Computed values

[r2SCAN meta-GGA] O3-type sodium chromium disulfide: V/N = 17.9 Å^3/atom [expt.: volume 17.77 Å³/atom (300 K, diffraction)]
[GGA-PBE] Y2Pt2PSb (space group R3m): V/N = 22.6 Å^3/atom
[GGA-PBE] marcasite-type ruthenium diantimonide: V/N = 21.9 Å^3/atom [expt.: volume 21.05 Å³/atom (diffraction)]
[GGA-PBE] CaF2-type nickel disilicide: V/N = 13.5 Å^3/atom [expt.: volume 13.17 Å³/atom (diffraction)]